Calculated properties

* Ni3 Ti5 (space group No. 193): r2SCAN density 6.00 g/cm^3, E_coh 4.95 eV atom⁻¹, electronic density of states at the Fermi level N(E_F) 1.054 per eV per atom
* F5 Sb1 Tl2 (space group No. 8): PBE0 calculated direct band gap 5.22 eV, density 6.43 g/cm^3, energy relative to competing phases 22 meV/atom
* Co1 Li1 O2 (space group No. 227): r²SCAN+U, at 300 K with vibrations mean atomic volume at room temperature including lattice vibrations from r2SCAN with a Hubbard U correction 8.05 Å3/atom [experiment: Co1 Li1 O2 (R-3m): volume = 8.04 Å³/atom (298 K, diffraction)]
* Cd1 Te1 (space group No. 194): r²SCAN+rVV10 enthalpy of formation -0.4 eV atom⁻¹ [experiment: Cd1 Te1 (zincblende, F-43m): formation enthalpy = -22.1 kcal/mol]
* Nb3 Ni1 S6 (space group No. 182): PBE magnetization M 0.0 μ_B/atom
* Mo1 Re1 Ta2 (space group No. 225): r2SCAN density 16.31 g/cm^3, E_coh 7.66 eV atom⁻¹, electronic density of states at the Fermi level N(E_F) 0.46 per eV per atom
* F3 Li1 Mn1 (space group No. 161): r2SCAN highest magnetic moment on any atom 4.19 μ_B, saturation magnetic polarisation J_s 0.00 T, lowest energy among non-FM spin configurations, referenced to FM -25 meV per magnetic atom
* scheelite-type HfGeO₄: r²SCANh cell volume per atom 10 Å3/atom [experiment: volume = 10.34 Å³/atom (diffraction)]
* C1 Ca2 F4 O2 (space group No. 36): PBE cell volume per atom 16 Å3/atom
* B2 Co1 Ir1 (space group No. 26): r2SCAN cell volume per atom 9 Å3/atom
* Ge2 La1 Mn1 Zn1 (space group No. 119): r2SCAN magnetization M 0.7 μ_B/atom
* Ir1 Sm1 (space group No. 221): r2SCAN (remark: 4f moments left out; the magnetic order is undecided) magnetization M 0.0 μ_B/atom
* Co1 Li2 Mn1 O4 (space group No. 13): r²SCAN+U highest magnetic moment on any atom 2.65 μ_B, saturation magnetic polarisation J_s 0.00 T, lowest energy among non-FM spin configurations, referenced to FM -10 meV per magnetic atom
* I1 K1 (space group No. 194): r²SCAN+rVV10 cell volume per atom 54 Å3/atom [experiment: I1 K1 (Fm-3m): volume = 44.09 Å³/atom (diffraction)]
* Cu2MgSe2 (space group P-3m1): HSEsol cell volume per atom 17 Å3/atom
* Al12 Mg16 Pm1 (space group No. 217): r2SCAN cell volume per atom 20 Å3/atom
* Mn1 O5 Ta3 (space group No. 2): r²SCAN+U density 10.11 g/cm^3, energy relative to competing phases 74 meV/atom
* K1 Ni2 S3 (space group No. 166), compare: mixture: PBE against the same mixture formation energy from competing phases (GGA-PBE) -9 meV/atom
* Al2 La1 Ni2 (space group No. 164): r2SCAN cell volume per atom 19 Å3/atom
* Bi1 O4 V1 (space group No. 9): PBE enthalpy of formation -1.9 eV atom⁻¹
* Ca4In2Te5 (space group P-3m1): r2SCAN density 4.75 g/cm^3, energy relative to competing phases 42 meV/atom, E_coh 3.67 eV atom⁻¹
* H1 Na1 O1 (space group No. 62): r²SCAN+rVV10 enthalpy of formation -1.4 eV atom⁻¹ [experiment: H1 Na1 O1 (rhombic, Cmcm): formation enthalpy = -425 kJ/mol (298 K)]
* Ag2CdSnSe4 (space group I-4): r²SCAN+rVV10 bulk modulus B 51 GPa
* S6 Sn1 Sr1 Zr2 (space group No. 26): r2SCAN cell volume per atom 24 Å3/atom
* O3 Os1 Rb1 (space group No. 166): r2SCAN enthalpy of formation -1.4 eV atom⁻¹
* La2CBr2 (space group P-3m1): r²SCAN+rVV10 magnetization M 0.0 μ_B/atom
* Mn1 Se2 Tl2 (space group No. 12): r²SCAN+rVV10 density 7.37 g/cm^3, energy relative to competing phases 13 meV/atom, E_coh 3.33 eV atom⁻¹
* Ag1 Ba2 O6 Os1 (space group No. 87): r2SCAN enthalpy of formation -1.9 eV atom⁻¹
* γ-CsPbI₃: DD-r²SCANH with spin-orbit coupling DD-r2SCANH minimum direct gap minus fundamental gap 0.00 eV
* B1 Bi2 S5 Tl1 (space group No. 11): r²SCAN+rVV10 magnetization M 0.0 μ_B/atom
* C1 S2 Th2 (space group No. 164): r²SCAN+rVV10 enthalpy of formation -1.3 eV atom⁻¹
* Cs2V2HCl5 (space group Amm2): r²SCAN+U+rVV10 enthalpy of formation -1.7 eV atom⁻¹